DFT results

PBE+D3 run on α-TeO2 (space group P41212) finished: static relative permittivity = 26.0 [measured: static permittivity 23.4 (single crystal, 298 K)]
revPBE run on ZnMoO4 (space group P-1) finished: mean atomic volume = 15.8 Å^3/atom [measured: volume 14.27 Å³/atom (diffraction)]
r²SCANh run on D019 Sc3In finished: total magnetic moment per atom = 0.49 Bohr magnetons per atom [measured: net moment 0.0338 μB/atom (extrapolated to 0 K, by magnetisation measurements)]
r²SCANh run on Th3Si2 (space group P4/mbm) finished: mean atomic volume = 25.7 Å^3/atom [measured: volume 25.50 Å³/atom (diffraction)]
BEEF-vdW run on Re3B (space group Cmcm) (remark: from a calculation that gave no moduli) finished: C11 = 579 GPa, C12 = 255 GPa, C13 = 252 GPa, C33 = 540 GPa, C44 = -35.5 GPa, C66 = 231 GPa
optB86b-vdW run on monoclinic Rb3Ta2AsS11 (space group No. 9) finished: computed lowest direct bandgap = 1.85 eV [measured: optical gap 2.21 eV (powder, electronic absorption spectroscopy)]
G0W0 from r²SCAN run on orthorhombic CsSmCdSe3 (space group No. 63), using the r2SCAN-rVV10 relaxed structure (remark: 4f levels left out) finished: computed VBM–CBM gap = 3.63 eV [measured: band gap 2.45 eV (single crystal, (001) face)]
revPBE run on iodargyrite (silver iodide) finished: C33 = 33.4 GPa, C44 = 5.2 GPa, C66 = 5.7 GPa [measured: C33 35.4 GPa (wurtzite, 298 K), C44 3.73 GPa (295 K), C66 3.99 GPa (wurtzite, 298 K)]
PBE+D3 run on LaFe4Sb12 (space group Im-3) finished: longitudinal sound speed = 4.72 km s⁻¹, v_T = 2.77 km s⁻¹, characteristic Debye temperature Θ = 324 K [measured: longitudinal speed of sound 4.6 km/s (skutterudite, 298 K, 99% dense), transverse speed of sound 2.71 km/s (skutterudite, 298 K, 99% dense), Debye temperature 315 K (skutterudite, 298 K, from elastic constants, 99% dense)]
optB86b-vdW run on post-perovskite CaPtO3 finished: mean atomic volume = 11.5 Å^3/atom [measured: volume 11.40 Å³/atom (diffraction)]
HSE06+D3 run on calcite CaCO3 (space group R-3c) finished: lattice parameter along the a axis = 4.981 angstrom, c = 16.863 angstrom [measured: a = 4.976, c = 16.992 Å (diffraction)]
PBEsol run on cubic CoSe2 (space group Pa-3) finished: computed VBM–CBM gap = 0.00 eV [measured: band gap 0 eV (pyrite, a metal, no gap)]
optB88-vdW run on bixbyite In2O3 (space group Ia-3) finished: mean atomic volume = 13.4 Å^3/atom [measured: volume 12.94 Å³/atom (diffraction)]
vdW-DF2 run on cubic boron arsenide finished: effective isotropic shear modulus μ = 114 GPa, polycrystalline elastic modulus E = 254 GPa, Poisson's ratio of a randomly oriented polycrystal = 0.117, C11 = 239 GPa, C12 = 46.6 GPa, C13 = 46.6 GPa [measured: shear modulus 128 GPa (zinc blende, single crystal, from measured elastic constants), Young's modulus 388 GPa (cubic, single crystal), Poisson's ratio 0.22 (cubic), C11 285 GPa (zinc blende, single crystal, surface acoustic waves and picosecond ultrasonics), C12 79.5 GPa (cubic, single crystal, 298 K)]
r2SCAN run on Dy4GaSbS9 (space group Aea2) finished: lattice parameter along the a axis = 13.490 angstrom, b = 13.839 angstrom, c = 14.101 angstrom [measured: a = 13.476, b = 13.81, c = 14.011 Å (293 K, diffraction, on the paper's own axes)]
PBE0 run on rutile-type nickel(II) fluoride finished: characteristic Debye temperature Θ = 466 K [measured: Debye temperature 461.9 K (rutile, 300 K, from elastic constants, from Hill average sound velocities at room temperature, ultrasonic pulse)]
HSE06 run on rocksalt tantalum carbide (space group No. 225) finished: mean atomic volume = 11.0 Å^3/atom [measured: volume 11.04 Å³/atom (diffraction)]
PBE run on cubic Fe3Al (triiron aluminide) (space group No. 225) finished: site-resolved spin magnetic moment of Fe = 2.40 μ_B [measured: ordered moment 1.46 μB (D03, for Fe, Fe1 site)]
r²SCAN0 run on tetragonal thallium monoselenide (space group No. 140) finished: computed lowest direct bandgap = 2.12 eV [measured: smallest direct gap 1.05 eV (along c, polarised optical measurement)]
HSEsol run on LiYbW2O8 (space group P2/c) finished: mean atomic volume = 11.7 Å^3/atom [measured: volume 11.82 Å³/atom (diffraction)]
AM05 run on Heusler Ru2MnGa (space group Fm-3m) finished: heat of formation = -0.23 eV/atom
revPBE run on B1 cesium fluoride finished: lattice parameter along the a axis = 6.284 angstrom [measured: a = 6.02 Å (NaCl structure, 293 K)]
HSE06+D3 run on rocksalt rubidium chloride finished: highest phonon frequency as q → 0 including the nonanalytic term = 181 cm-1, Γ-point LO phonon wavenumber = 181 cm-1 [measured: zone-centre LO phonon 173 cm⁻¹ (infrared reflectivity oscillator fit)]
vdW-DF-cx run on orthorhombic Ca10Ge16B6O51 (space group No. 32) finished: lattice parameter along the a axis = 15.117 angstrom, b = 26.371 angstrom, c = 4.729 angstrom
revPBE+D3 run on tetragonal TbVO4 (terbium vanadate) (space group No. 141) finished: heat of formation = -2.94 eV/atom
LDA run on orthorhombic LaRhO3 (lanthanum rhodate) (space group No. 62) finished: mean atomic volume = 11.9 Å^3/atom [measured: volume 12.43 Å³/atom (294 K, diffraction)]
revPBE+D3 run on tetragonal PbO (lead(II) oxide) (space group No. 129) finished: high-frequency relative permittivity = 6.76
r2SCAN run on cubic ZrB12 (zirconium dodecaboride) (space group No. 225) finished: bulk modulus = 239 GPa [measured: bulk modulus 234 GPa (from elastic constants measured at low temperature)]
AM05 run on yellow-phase cesium tin iodide (space group No. 62) finished: mean atomic volume = 45.8 Å^3/atom [measured: volume 43.59 Å³/atom (300 K, diffraction)]
rVV10 run on perovskite KNiF3 (space group Pm-3m) finished: lattice parameter along the a axis = 4.037 angstrom [measured: a = 4.012 Å]
r²SCANh run on chalcopyrite silver aluminium selenide (space group No. 122) finished: computed lowest direct bandgap = 2.41 eV [measured: band gap 2.55 eV]
PBE0 run on A15 Zr3Au (space group Pm-3n) finished: mean atomic volume = 20.8 Å^3/atom [measured: volume 20.64 Å³/atom (diffraction)]